Al2 Mg1 S4 [#7]; r2SCANh; computed lowest direct bandgap: 5.07 eV; calculated density: 2.20 g/cm^3; signed distance to the hull of all other phases (positive above): 7 meV atom⁻¹ [observed: Al2 Mg1 S4 (Pnma): band gap = 4.33 eV (single crystal, 13 K, optical absorption)]
Mg3In2N4 [Pna21], no spin; r2SCAN meta-GGA; computed lowest direct bandgap: 1.05 eV
Al2 Cu1 Li1 S4 [#82]; r2SCAN meta-GGA; computed lowest direct bandgap: 2.72 eV
O7 Tl2 W2 [#2]; HSE06 hybrid DFT; computed lowest direct bandgap: 4.04 eV; computed E$_{gap}$ with SO coupling: 3.92 eV
Ba2NiAlN3 [P21/c]; r2SCAN+rVV10; computed lowest direct bandgap: 1.17 eV
B2 Be2 O5 [#46]; HSE06 hybrid DFT; computed lowest direct bandgap: 7.45 eV
S2 Si1 [#14]; HSE06 hybrid DFT; computed lowest direct bandgap: 4.15 eV
Mn1 S2 Sn1 [#6]; r2SCAN+rVV10; computed lowest direct bandgap: 1.09 eV
Cu3 Ni1 O4 [#2]; r2SCAN+U; computed lowest direct bandgap: 0.84 eV
Al3 F17 Sn2 [#2]; HSE06 hybrid DFT; computed lowest direct bandgap: 6.57 eV
BaSr3Fe6O12Te2 [C2/m]; HSE06 hybrid DFT; computed lowest direct bandgap: 2.55 eV; computed E$_{gap}$ with SO coupling: 2.18 eV
Au1 Cu1 Ge1 Se3 [#14]; r2SCAN+rVV10; computed lowest direct bandgap: 1.06 eV